DFT results

According to rev-vdW-DF2, MnPS3 [C2/m] (remark: not the ground state) has a lattice parameter a of 6.014 Å, a b of 10.41 Å, a unit-cell edge length c of 6.700 Å, a volumetric mass density of 3.022 g/cm^3, a mean nearest-neighbor separation of 2.154 Å and a lattice parameter β (conventional cell) of 107.4 degrees. When MnPS3 (C2/m) is measured, a = 6.077, b = 10.55, c = 6.805 Å (monoclinic layered, powder XRD, on the paper's own axes).
At the SevenNet-l3i5 (machine-learned potential) level, the zinc mercury telluride ZnHgTe2 [R3m] shows an E_form of -0.31 eV/atom.